Calculated properties

CoRhO3 [R3c] by HSE06, on r2SCAN's cells → pressure derivative of the HSE06 energy gap 8.5 meV per GPa, volume deformation potential aV of the HSE06 gap -2.22 eV
VMg5O6 [R-3m] by r2SCAN → bulk modulus B 168 GPa
Nb2SrBa2As4 [Pmn2_1] by r2SCAN → crystallographic density Dx 5.44 g/cc, E_coh 4.37 eV atom⁻¹, DOS at the Fermi level 0.544 per eV per atom
MoTaHfSe6 [P3] by r2SCAN+rVV10 (remark: the magnetic order is undecided) → site magnetic moment (max.) 0.55 Bohr magnetons, magnetisation μ0M 0.00 T, magnitude of the spin polarisation P at the Fermi energy 0.00 %, FM stabilisation energy against the most favourable competing order -16 meV per magnetic atom
GeSb2S7 [P1] by r2SCAN+rVV10 → V/N 25.9 Å³/atom
RuScAu2O6 [C2] by r2SCAN → net magnetic moment μ 0.01 μ_B/atom
TiMnO3F [Cc] by r2SCAN+U → energy of the lowest non-altermagnetic order relative to the lowest altermagnetic order -11.4 meV per magnetic atom
Mn2Na2Si2O7 [P2_1/c] by r2SCAN+U → V/N 12.8 Å³/atom [measured: volume 12.86 Å³/atom (diffraction)]
Al5AuSi4 [Pmm2] by r2SCAN → net magnetic moment μ 0.00 μ_B/atom
MnFe3O10P2 [C2] by HSE06 → mean AM spin splitting at the HSE06 level 0.229 eV
Y2Be2B2O10H4 [P2_1] by r2SCAN → net magnetic moment μ 0.00 μ_B/atom
InGeSb [Pnma] by r2SCAN+rVV10 → V/N 30.5 Å³/atom
La3As4 [C2/m] by r2SCAN+rVV10 → net magnetic moment μ 0.00 μ_B/atom
Pb3CdZn2O6(OH)6 [P21/c] by r2SCAN+rVV10 → crystallographic density Dx 7.38 g/cc, signed distance to the hull of all other phases (positive above) 4 meV atom⁻¹, E_coh 3.80 eV atom⁻¹
Au2GeMoO6 [C222_1] by r2SCAN+rVV10 → E_form -1.31 eV atom⁻¹
SnCo3Fe2 [P-3m1], double counting: fixed, bands: pbesol, kelvin: 600 by PBEsol+DMFT at 600 K with a fixed double counting → share of the density of states projected onto magnetic ions at the poorer gap edge in dynamical mean-field theory (0 if there is no gap or a wide band sets it) 0.00 %, average long-lived magnetic moment of the Fe atoms from DMFT 2.60 Bohr magnetons